| formula | symmetry | case | measured | method | remark | result |
|---|---|---|---|---|---|---|
| tetragonal Cs3RbTe2 | P-4m2 | Va_{Cs}^{×} center (site 1 of 3), simulation box of 24 atoms | - | HSE | - | calculated widest gap near the Fermi level 2.389 eV; net spin moment of the cell 1 μB; largest spin moment on one atom 0.160 μB |
| tetragonal UCu2Si2 (100) surface | I4/mmm | thickness t = 3.9 Å | - | r²SCAN | doubtful: the cell isn't fully relaxed | work function 3.9 eV |
| hexagonal Zr2NiAsP (11-20) surface | P63/mmc | thickness t = 5.7 Å | - | BEEF-vdW | - | density of states within about 0.2 eV of the Fermi level 0.651 states/eV per atom |
| monoclinic FePd2Ni | P2/m | - | - | GGA-PBEsol | - | density of states within about 0.4 eV of the Fermi level 1.022 states/eV per atom; spin polarisation near the Fermi level -60.92 %; largest spin moment on one atom 3.007 μB |
| tetragonal ScAgCrWO8 | I-4m2 | - | - | PET-MAD-S 1.6 (machine-learned potential) | - | volume 13 Å³/atom |
| cubic Fr2PdBr6 | Fm-3m | Va_{Fr}^{×} center, simulation box of 36 atoms | - | DFT-LDA | - | largest spin moment on one atom 0.036 μB |
| orthorhombic Sc3S4 | Cmmm | - | - | HSE | - | density of states within about 0.4 eV of the Fermi level 0.221 states/eV per atom |
| tetragonal Rh2AgSn2 (101) surface | P4/mbm | thickness t = 11.4 Å | - | AM05 | - | density of states within about 0.2 eV of the Fermi level 0.475 states/eV per atom |
| NaLiB12C2 | Pm | - | - | GGA-PBEsol | doubtful | hole mass (harmonic mean over directions) 0.608 m_e |
| L12 Fe3Ge | - | Re_{Fe} center, on 1 of 24 sublattice sites | - | r²SCAN | - | lattice constant a 3.673 Å; mean distance from the doped site to its 12 nearest neighbours 2.627 Å; change in volume per atom 0.501 % |
| monoclinic Co3Ni5 | P2/m | Va_{Ni}^{×} center (site 3 of 3), simulation box of 32 atoms | - | r²SCAN | - | density of states within about 0.4 eV of the Fermi level 0.948 states/eV per atom; spin polarisation near the Fermi level -70.92 %; net spin moment of the cell 36.24 μB; largest spin moment on one atom 2.082 μB |
| Ba6HfO8 | Fm-3m | neutral Ar interstitial, 30-atom cell, from the pure elements | - | r²SCAN | - | formation energy 0.2 eV |
| triclinic Zr2Sc16As6P9S3 | P1 | pair in the close arrangement | - | HSE | doubtful: it includes the strain energy of another functional's geometry | interaction energy of the pair (negative for attraction) -0.259 eV |
| trigonal NbMoS2Se2 | P3m1 | Sb_{Se} center (next to 3 Nb), on 1 of 8 sublattice sites | - | rev-vdW-DF2 | - | substitution energy 1.5 eV |
| orthorhombic MgLaZn2In | F222 | - | - | MACE-MPA-0 (machine-learned potential) | - | volume 23 Å³/atom |
| rhombohedral BaPdCuSi | R3m | - | - | PET-MAD-S 1.6 (machine-learned potential) | - | formation energy -0.5 eV/atom |
| AgSeO3 | P21/m | - | - | rVV10 | - | density of states within about 0.2 eV of the Fermi level 0.706 states/eV per atom |
| V | Im-3m | - | volume = 13.85 Å³/atom (300 K, diffraction) | r²SCAN | - | volume 13 Å³/atom |
| Ti3Co | Cmcm | neutral Ti vacancy (14-fold site), 24-atom cell, Co-rich | - | HSE | doubtful: it includes the strain energy of another functional's geometry | formation energy 2.8 eV |
| orthorhombic SrNi2ZnF8 (100) surface | Cmmm | thickness t = 10.2 Å | - | r²SCAN | - | magnetic moment 0.3 μB/atom |
| Pt2AgGa | P4/mmm | Si substituting for Ga, 1 in 8 | - | BLYP | doubtful: it includes the strain energy of another functional's geometry | substitution energy 0.2 eV |
| rhombohedral Ga8P3As5 | R3m | Va_{As}^{×} center (site 3 of 5), 48-atom cell, chemical potentials of the pure elements | - | r2SCAN+D3(BJ) | - | formation energy 3.7 eV |
| cubic CaLaAuSn | F-43m | Au_{La}^{×} center, 32-atom cell, chemical potentials of the pure elements | - | r2SCAN+SOC | doubtful | formation energy 2.2 eV |
| monoclinic HfAu6In | C2/m | Au_{In}^{×} center, simulation box of 32 atoms | - | r²SCAN | - | density of states within about 0.4 eV of the Fermi level 0.289 states/eV per atom |
| tetragonal CsAgBr2 | P4/nmm | - | - | GW (G0W0@PBEsol) | - | calculated smallest direct gap 3.756 eV |
| Mg2SeI2 | R-3m | - | - | r2SCAN+D3(BJ) | - | hole mass (harmonic mean over directions) 0.636 m_e |
| Zr2TiPdTe8 | - | Ti_{Zr}^{×} center (site 2 of 2) in a sheet, simulation box of 36 atoms | - | r2SCAN+D3(BJ) | - | work function 4.9 eV |
| trigonal NbWTe4 | P-3m1 | Va_{Nb}^{×} center, 48-atom cell, chemical potentials of the pure elements | - | DFT-LDA | doubtful: it includes the strain energy of another functional's geometry | formation energy 2.7 eV |
| Hf2TaSe6 | R-3 | sheet, 2 layers | - | rVV10 | - | work function 5.1 eV |
| Mg2Cd3S5 | R3m | - | - | PBEsol+D3(BJ) | - | calculated widest gap near the Fermi level 1.520 eV; calculated gap between filled and empty levels 1.520 eV |
| rhombohedral BaPdAg2 | R-3m | - | - | HLE17 | - | density of states within about 0.2 eV of the Fermi level 0.451 states/eV per atom; mean Fermi velocity 5.707 10⁵ m/s |
| hexagonal Nb2Co3Sn (10-10) surface | P63/mmc | thickness t = 4.3 Å | - | MACE-MPA-0 (machine-learned potential) | - | surface energy 2.4 J/m2 |